{"compound": "In2LuAlSe4S2", "space_group": "P1", "method": "DFT-HSE06", "calculated energy gap [eV]": 1.7}
{"compound": "SrTl₂Sb₂", "space_group": "R3̄m", "method": "DFT-r2SCAN", "mean atomic volume [Å3/atom]": 36}
{"compound": "Ga₃BP₄", "space_group": "Pmm2", "method": "DFT (LDA)", "conduction-band effective mass [m0]": 0.37}
{"compound": "NbIr₂Cu", "space_group": "P4/mmm", "method": "DFT-r2SCAN", "mean atomic volume [Å3/atom]": 14}
{"compound": "hexagonal zinc(II) selenide", "system": "-1% (112̄0) biaxial strain", "method": "DFT-r2SCAN", "mean atomic volume [Å3/atom]": 22, "measured": "unstrained ZnSe (P63mc): volume 22.39 Å³/atom (diffraction)"}
{"compound": "Zn₄SnSiO₈", "space_group": "I4̄", "method": "rigid-ion Morse (force field)", "VRH shear modulus G [GPa]": 33.06, "E_VRH [GPa]": 90.89, "highest phonon frequency at q = 0 for the cell used in the calculation [cm⁻¹]": 846.2, "Poisson's ratio ν_H in the Hill approximation": 0.375, "longitudinal wave velocity of the polycrystalline aggregate [km/s]": 5.666, "polycrystalline transverse sound velocity [km/s]": 2.536}
{"compound": "SrAgGa3", "space_group": "Fmm2", "method": "DFT-PBEsol", "mean atomic volume [Å3/atom]": 21}
{"compound": "boron nitride (BN)", "space_group": "Fmm2", "system": "+2% (010) biaxial strain", "method": "DFT-HSE06", "calculated energy gap [eV]": 4.5, "measured": "unstrained BN (phase not stated): band gap 5.8 eV (298 K)"}
{"compound": "indium orthoniobate (InNbO₄)", "space_group": "P2/c", "method": "DFT-r2SCAN", "remark": "without LO-TO splitting", "ω_max(Γ) [cm⁻¹]": 807, "measured": "highest zone-centre phonon 817 cm⁻¹ (powder, Raman spectroscopy)"}
{"compound": "TaV₂Ga", "space_group": "P4/mmm", "method": "DFT-PBEsol", "Debye characteristic temperature from elastic data [K]": 400.4}
{"compound": "CaY3Pt4Mg2", "space_group": "C2", "method": "DFT (LDA)", "density of states within about 0.2 eV of the Fermi energy [states/eV per atom]": 0.617}
{"compound": "In₄BiSb₃", "space_group": "I4mm", "system": "under an applied pressure of 1 GPa", "method": "DFT-r2SCAN", "min. optical phonon freq. at Γ (imag. as negative) [cm⁻¹]": 34.10}
{"compound": "bismuth tetroxide (BiO₂)", "space_group": "C2/c", "system": "-2.4% uniaxial deformation along [100]", "method": "DFT (LDA)", "calculated energy gap [eV]": 1.3, "measured": "unstrained BiO2 (C2/c): optical gap 2.0 eV (at an unstated temperature)"}
{"compound": "Nb₃Pd₂", "space_group": "I4/mmm", "system": "-1.5% (001) biaxial strain", "method": "DFT-r2SCAN", "cell length a [Å]": 2.753, "unit-cell parameter c [Å]": 21.39, "D_calc [g/cm^3]": 10.07, "average nearest-neighbor distance [Å]": 2.753, "minimum distance from Pd to its nearest neighbors [Å]": 2.753, "longest Pd–X distance (X = first-shell neighbor) [Å]": 2.877, "measured": "unstrained Nb0.6Pd0.4 (alloy, α-Mn type, I-43m): density 10.2 g/cm³"}
{"compound": "Fe9SnSi2", "space_group": "Immm", "method": "DFT-r2SCAN", "density of states within about 0.4 eV of the Fermi energy [states/eV per atom]": 0.676, "spin polarisation near the Fermi level [%]": -45.14, "largest on-site spin moment [μ_B]": 2.749}
{"compound": "AuZnGe", "space_group": "F4̄3m", "method": "r2SCAN+SOC", "mean atomic volume [Å3/atom]": 19}
{"compound": "Ba₂MnH₇", "space_group": "Cm", "method": "HISS+SOC", "calculated minimum direct energy gap [eV]": 3.729}
{"compound": "AgIn", "space_group": "C2/m", "method": "DFT-r2SCAN", "mean atomic volume [Å3/atom]": 21}
{"compound": "In₄AlGaP₂As₄", "space_group": "Cm", "system": "+0.75% (001) biaxial strain", "method": "PET-MAD-S 1.6+D3(BJ) (machine-learned potential)", "mean atomic volume [Å3/atom]": 26}
{"compound": "Rb₂HgGeSe₄", "space_group": "I4̄2m", "system": "-1% (100) biaxial strain", "method": "DFT-HSE06", "calculated energy gap [eV]": 2.5}
{"compound": "WC-type zirconium monotelluride", "system": "+0.75% uniaxial deformation along [112̄0]", "method": "DFT-r2SCAN", "calculated energy gap [eV]": 0.0}
{"compound": "Y2Hf2GeSi", "space_group": "P4mm", "system": "on the lattice of Y2Ti2GeSi", "method": "DFT (LDA)", "density of states within about 0.2 eV of the Fermi energy [states/eV per atom]": 0.868}
{"compound": "tetragonal CHN", "system": "under an applied pressure of 4.5 GPa", "method": "HSE06+D3", "remark": "without LO-TO splitting", "ω_max(Γ) [cm⁻¹]": 3180}
{"compound": "MgZn₄S₅", "space_group": "R3̄m", "method": "DFT-r2SCAN", "mean atomic volume [Å3/atom]": 16}
{"compound": "Zr2SnS2Se4", "space_group": "P3m1", "system": "-1.2% uniaxial strain along [11-20]", "method": "HISS", "calculated minimum direct energy gap [eV]": 1.894}
{"compound": "K₂Sn₂PSb", "space_group": "P3m1", "method": "DFT (LDA)", "formation enthalpy [eV atom⁻¹]": -0.3}
{"compound": "NaAg₂PoF", "space_group": "P4/mmm", "method": "HLE17", "density of states within about 0.4 eV of the Fermi energy [states/eV per atom]": 0.056}
{"compound": "Li₂SrPbBi₂", "space_group": "P3̄m1", "method": "DFT-PBEsol", "formation enthalpy [eV atom⁻¹]": -0.6}
{"compound": "rock salt bismuth monoselenide", "method": "DFT-PBEsol", "density of states within about 0.2 eV of the Fermi energy [states/eV per atom]": 0.708, "average Fermi velocity [10⁵ m/s]": 9.994}
{"compound": "Ba2SrMoO6", "space_group": "Fm-3m", "method": "PET-MAD-S 1.6+D3(BJ) (machine-learned potential)", "min. optical phonon freq. at Γ (imag. as negative) [cm⁻¹]": 57.74}
{"compound": "BaCaAg₂As₂", "space_group": "P3̄m1", "system": "+1% (112̄0) biaxial strain", "method": "BEEF-vdW", "mean atomic volume [Å3/atom]": 26}
{"compound": "HfTiLi", "space_group": "P4/nmm", "method": "MS-PBEl", "calculated energy gap [eV]": 0.0}